Computed values

Zr5Pt3 [P63/mcm] by r²SCAN -> formation energy per atom -0.9 eV/atom
B2 YIr [Pm-3m, #221] by revTPSS -> formation energy per atom -0.7 eV/atom [lab value: formation enthalpy = -132 kJ/mol (powder, direct synthesis calorimetry at 1473 K)]
Lu2RhTl [P4/mmm] by r2SCAN+rVV10 -> formation energy per atom -0.7 eV/atom
tetragonal Sc2RuIn [P4/mmm, #123] by PBEsol -> formation energy per atom -0.6 eV/atom